First-principles data

Measurements on Li2AuGa (F-43m) find a volume of 14.81 Å³/atom (diffraction). Calculations on Li2AuGa (space group F-43m) with GGA-PBEsol yield an average volume per atom of 14.7 Å^3/atom.

Calculations on PrBiTe$_{2}$Cl$_{2}$ (space group P4mm, #99) (uniaxially strained by -0.5% along [110]) with PBE+D3(BJ) yield a magnetic moment of 0.33 μB per atom.

With GGA-PBE, we obtain for NbRuO$_{4}$ (space group P2$_{1}$/c, #14) (under an applied pressure of 4 GPa) an average volume per atom of 10.2 Å^3/atom.

With vdW-DF, we obtain for ZrSnS$_{2}$Se$_{2}$ (space group P$\bar{3}$m1, #164) a calculated minimum vertical band gap of 0.709 eV.

In experiments on ZrO2 (monoclinic, P21/c), the smallest direct gap is 5.3 eV (electron energy loss spectroscopy). With HSE, we obtain for rutile-type ZrO$_{2}$ a calculated minimum vertical band gap of 5.288 eV.

With EAM (force field), we obtain for NiCu (space group Pm$\bar{3}$m, #221) an average volume per atom of 12.1 Å^3/atom.

Calculations on KLaZr2O6 (space group Pmm2) with HSE06@PBE yield a calculated minimum vertical band gap of 5.522 eV.

With rSCAN, we obtain for Ag$_{2}$CuAl (space group P4/mmm, #123) (under an applied pressure of 4 GPa) an electronic density of states near the Fermi level (within about 0.2 eV) of 0.265 states/eV per atom and a Fermi velocity averaged over the Fermi surface of 11.68 10⁵ m/s.

Calculations on cubic SrTiO$_{3}$ (uniaxially strained by +0.5% along [111]) with DFT-LDA yield an elastic strain energy of 0.260 meV atom⁻¹ and a uniaxial stress (tension positive) of 1.480 GPa.

With GGA-PBEsol, we obtain for a two-dimensional (2D) nanosheet of Bi$_{3}$SbTe$_{6}$ (uniaxially strained by +2% along a shortest lattice vector, transverse dimensions unchanged) a calculated minimum vertical band gap of 1.012 eV.

Experimentally, unstrained Cu2O (Pn-3m) has a volume of 12.96 Å³/atom (diffraction). Calculations on cuprite (Cu$_{2}$O) (uniaxially strained by -1.5% along [111]) with GGA-PBEsol yield an average volume per atom of 12.8 Å^3/atom.

With AM05, we obtain for ordered Zr$_{0.125}$Ti$_{0.875}$N (space group P2/m, #10) (uniaxially strained by +1.2% along [001]) an electronic density of states near the Fermi level (within about 0.4 eV) of 0.392 states/eV per atom.